Simulation summary

## C₂H₈N₂ in P2₁/c, monoclinic, P = 2 GPa
GW (G0W0@HSE06) results
computed minimum direct energy gap: 7.536 eV

## Pb4SnSe2Te3 in R-3m
DFT-HSE06 results
computed minimum direct energy gap: 0.755 eV

## NaInTe in Cmcm
DFT-HSE06 results
computed minimum direct energy gap: 0.468 eV

## Ge5Si2 in R3m, at 6 GPa
AM05 results
computed minimum direct energy gap: 0.681 eV

## t-hafnium oxide, sheared by +1.5% between the [001] and [110] axes
WC results
computed minimum direct energy gap: 4.749 eV
measured: unstrained HfO2 (monoclinic, P21/c): smallest direct gap 5.61 eV (powder, 300 K, diffuse reflectance)

## CaPb₂Te₂Se in Immm, orthorhombic
DFT-HSE06 results
computed minimum direct energy gap: 1.664 eV

## C₁₆H₂Br₂F₁₀N₄ in P-1, triclinic, P = 2 GPa
rVV10 results
computed minimum direct energy gap: 1.732 eV

## ordered ZrAuAl₀.₂₅Ga₀.₇₅ in P-43m, cubic, ε_[001] = +1%, uniaxial
r2SCAN+SOC results
computed minimum direct energy gap: 0.677 eV